Within rSCAN, tetragonal OsO4 (osmium tetroxide) [#121] is found to have an electron band mass of 2.02 mₑ.
tetragonal Co3Ga [#139] (lattice fixed to that of Rh3Ga) was studied in GGA-PBEsol, where its density of states within about 0.2 eV of the Fermi energy equals 1.822 states/eV per atom, its average electron speed at the Fermi level equals 1.764 10⁵ m/s, its spin polarization P close to the Fermi level equals -78.23 % and its largest single-site spin moment (m_max) equals 1.734 Bohr magnetons.
FeSi-type ruthenium monosilicide was studied in PBEsol+DMFT, where its largest long-lived d-shell local moment in the paramagnetic state equals 0.000 Bohr magnetons and its maximum instantaneous local moment of a d shell equals 1.419 Bohr magnetons.
Within PET-OMat-S (machine-learned potential), tetragonal CaPt2ZnGe [#129] is found to have a frequency of the lowest Γ-point optical mode (negative values denote imaginary frequencies) of 45.13 cm-1.
RbInI4O12 [C2] was studied in r²SCAN, where its min. O–1NN distance equals 1.787 angstrom and its distance from oxygen to the furthest atom in its first coordination sphere equals 2.138 angstrom.
Within GGA-PBEsol, rhombohedral Sr2BaAsPO8 [#160] (remark: doubtful) is found to have a directionally averaged hole effective mass (harmonic mean) of 2.307 mₑ.
Zr5Au3 [P4/mmm] was studied in GGA-PBEsol, where its density of states within about 0.2 eV of the Fermi energy equals 0.763 states/eV per atom, its shear modulus (VRH average) equals 39.12 GPa, its E_VRH equals 107.0 GPa, its C11 equals 179.8 GPa, its C12 equals 97.88 GPa and its C13 equals 126.8 GPa.
LiRuSe3 [R-3] was studied in GGA-PBEsol, where its average volume per atom equals 19 Å³/atom.
Within HSE06+D3(BJ), cubic nitrogen dioxide [#204] is found to have a calculated minimum vertical band gap of 4.595 eV.
Within SG4, tetragonal Ti3Fe2Pd [#123] ((001) biaxial strain, ε = +1%) is found to have an average volume per atom of 13 Å³/atom.
Within HSE06+D3, hexagonal WMoS4 [#187] (P-6m2 ordering, 50% unlike pairs) is found to have a relative energy taking the P-6m2 atomic ordering with 0% unlike-species pairs as zero of -2.529 meV atom⁻¹.
Zr2Si [I4/mcm] was studied in OFR2, where its density of states within about 0.2 eV of the Fermi energy equals 0.483 states/eV per atom.
tetragonal Pt2P [#140] (lattice fixed to that of Ni2P) was studied in r²SCAN, where its density of states within about 0.4 eV of the Fermi energy equals 0.382 states/eV per atom.
NaAuC2 [P4/mmm] (+1% biaxial strain in the (001) plane) was studied in HSE, where its unit cell dimension a equals 3.831 angstrom, its unit-cell parameter c equals 5.208 angstrom, its density equals 5.299 g/cm3, its average distance from each atom to its closest neighbor equals 1.809 angstrom, its min. Au–1NN distance equals 1.987 angstrom and its distance from gold to the furthest atom in its first coordination sphere equals 1.987 angstrom.
Within MACE-MPA-0 (machine-learned potential), TaTiCo2 [P21/m] is found to have a frequency of the lowest Γ-point optical mode (negative values denote imaginary frequencies) of 84.42 cm-1.
trigonal Bi3RuAl2O9 [#164] was studied in GAM, where its density of states within about 0.4 eV of the Fermi energy equals 0.258 states/eV per atom, its spin polarization P close to the Fermi level equals -74.88 % and its largest single-site spin moment (m_max) equals 0.812 Bohr magnetons.
orthorhombic PtSSe [#24] was studied in GGA-PBEsol, where its average volume per atom equals 19 Å³/atom.
triclinic C10H12P2O4 [#2] was studied in rVV10, where its electron band mass equals 1.63 mₑ.
triclinic W2Rh2CoAl5 [#2] (P-1-type ordering) was studied in optPBE-vdW, where its density of states within about 0.4 eV of the Fermi energy equals 0.447 states/eV per atom.
tetragonal NiAg7 [#139] was studied in MACE-MPA-0 (machine-learned potential), where its E_form equals 0.1 eV per atom.
tetragonal URuGa5 [#123] was studied in SOGGA, where its calculated electronic band gap equals 0.0 eV.
In experiments on Ba3GeO (orthorhombic inverse perovskite, Pnma), the band gap is 0.58 eV (ceramic, 300 K, diffuse reflectance). Within LAK, Ba3GeO [Pm-3m] is found to have a calculated electronic band gap of 0.0 eV.
LaCuO3 [R-3c] was studied in v2-sregTM, where its density of states within about 0.4 eV of the Fermi energy equals 0.258 states/eV per atom.
Within SOGGA, cubic Y2BiS [#227] is found to have a density of states within about 0.4 eV of the Fermi energy of 0.378 states/eV per atom.
TaVO5 [Pmc21] (+4.5% biaxial strain in the (001) plane, other dimensions held) was studied in HSE, where its calculated minimum vertical band gap equals 2.888 eV.
rhombohedral HfSeHBr [#160] was studied in DFT-LDA, where its incompressibility equals 52 GPa.
Within r2SCANh, Ag3P11 [Cm] (-2% biaxial strain in the (100) plane) is found to have a calculated minimum vertical band gap of 1.825 eV and a median optical excitation energy of 4.788 eV.
Within r²SCAN, tetragonal Cd2GeSiN4 [#121] is found to have an average volume per atom of 12 Å³/atom.
HRhS2 [Pmn21] was studied in DFT-LDA (remark: doubtful: it includes the strain energy of another functional's geometry), where its E_form equals -0.5 eV per atom.
trigonal Ag5RhPt2 [#156] was studied in r²SCAN, where its calculated electronic band gap equals 0.0 eV.
CdHg4SeTe4 [Imm2] (-2% biaxial strain in the (001) plane) was studied in r²SCAN, where its average volume per atom equals 34 Å³/atom.
When unstrained TaNO (C2/m) is measured, the smallest direct gap is 2.59 eV (powder, optical). Within HSE, gamma-TaNO (+1.6% equibiaxial strain in (100), other strain components zero) is found to have a calculated minimum vertical band gap of 3.484 eV, an E(ε) − E(0) of 11.38 meV atom⁻¹ and a ⟨σ_∥⟩ (tension positive) of 8.575 GPa.